r2SCAN+U run on manganese difluoride (space group Pca2_1) finished: lowest energy among non-FM spin configurations, referenced to FM = -11 meV per magnetic atom
derived from HSE06, and from the study of doping limits (r2SCAN+rVV10, against HSE06's band edges) run on In1 La1 S4 Sr1 (space group Pmc2_1) finished: energy span from the hole-doping limit to the electron-doping limit = 0.66 eV
r²SCAN run on Hf3 O12 Sc4 (space group P-1) finished: shear modulus of elasticity = 81 GPa, E = 214 GPa
r²SCAN run on Cr4 Li1 N5 (space group I4/m) finished: bulk modulus = 239 GPa
DD-RSH-CAM with spin-orbit coupling run on β-germanium diselenide finished: theoretical energy by which the lowest direct gap exceeds the band gap with the DD-RSH-CAM functional = 0.00 eV
r²SCAN run on In1 Pt1(10-10) surface (space group P6/mmm) finished: work function = 4.24 eV
r²SCAN run on Ca2 O8 V3(111) surface (space group C2/m) finished: surface energy σ = 0.84 J/m^2
r²SCAN run on MgPd4 (space group I4/m), (310) surface finished: work function = 4.65 eV
r²SCAN run on Sn12Ge4Si (space group Fd-3m), (100) surface finished: surface energy σ = 0.65 J/m^2
r²SCAN run on Mn1 Ni2 Pt3 (space group Pmmm) finished: V/N = 13.6 Å^3/atom
r2SCAN+rVV10 run on Al1 Cd2 Li1 S4 (space group Pmn2_1) finished: theoretical Eg (direct) = 2.93 eV
HSE run on Na4CuCl5 (space group P3m1) finished: theoretical bandgap = 3.50 eV
r²SCAN run on magnesium hydroxyfluoride (space group Pnma) finished: bulk modulus = 76 GPa
r2SCAN+U+rVV10 run on CuGeO3 (space group P-62m) finished: V/N = 13.9 Å^3/atom; vs experimental value: CuGeO3 (Pmma): volume 11.98 Å³/atom (diffraction)
r2SCAN+D4 run on Ge1 Si1 Te1 (space group Cmcm) finished: shear modulus of elasticity = 21 GPa, E = 53 GPa
r²SCAN run on UCoGa5 (space group P4/mmm), interstitial H finished: binding energy of an extra hydrogen atom to the host lattice = -0.37 eV, V(host + one H atom) − V(host) = 2.7 Å^3, change in total magnetic moment of the cell on adding one H atom = 0.00 μB
DD-r2SCANH run on C2 K1 Na1 (space group Pnma) finished: Eg^dir − Eg (DD-r2SCANH) = 0.06 eV
HSE run on Cd1 Mg1 O5 Zn3 (space group Pna2_1) finished: ΔEf = -1.67 eV/atom
HSE06 with spin-orbit coupling run on Bi2 Se6 Sr3 (space group R-3m) finished: Eg,dir − Eg (HSE06+SOC) = 0.00 eV, HSE06 band gap reduction due to spin-orbit coupling = 0.64 eV
r²SCAN run on Na3Ba24Ca46P47 (space group P31m) finished: theoretical density = 2.98 g cm⁻³, energy above the convex hull of competing phases = 25 meV atom⁻¹, cohesive energy Ec = 3.87 eV/atom
HSE run on Gd4 La2 O9 (space group C2/m) finished: theoretical bandgap = 4.94 eV
r²SCAN run on O1 Zr2 (space group Pnnm) finished: theoretical density = 6.92 g cm⁻³, cohesive energy Ec = 6.70 eV/atom, DOS(EF) = 0.387 per eV per atom
r²SCAN run on Au3 Cu1 Ta5 (space group I4mm), neutral copper vacancy (VCu) finished: total magnetic moment difference (cell with one vacancy minus perfect cell) = 0.00 μB
HSE run on Hf15 N15 O9 Ti1 (space group R3) finished: theoretical Eg (direct) = 2.62 eV, theoretical energy gap including spin-orbit interaction = 2.60 eV
r²SCAN run on Li8Ag24Po5 (space group P-3) finished: theoretical density = 7.80 g cm⁻³, cohesive energy Ec = 2.79 eV/atom, DOS(EF) = 0.16 per eV per atom
HSE run on strontium dicarbide (space group P4_2/mmc) finished: minimum vertical separation between the two lowest conduction bands near the CBM (HSE06, up to 5 eV) = 1.50 eV
HSE run on C1 Ge2 Si1 (space group I-42d) finished: V/N = 16.1 Å^3/atom
r²SCAN run on KPrPd6O8 (space group Pm-3) finished: ΔEf = -1.22 eV/atom
HSE run on O30 S19 Se1 Zr25 (space group I4) finished: theoretical bandgap = 1.87 eV
r²SCAN run on N3 Ta1 Th1 (space group Pnma) finished: bulk modulus = 257 GPa
HSE run on In1 Pa1 Ru2 (space group Fm-3m) finished: theoretical bandgap = 0.00 eV
r²SCAN run on Au1 Ba1 Ge1 (space group P6_3/mmc) (remark: the magnetic order is undecided) finished: largest atomic magnetic moment = 0.04 μB, magnetization = 0.02 T, Fermi-level spin polarization magnitude = 18 %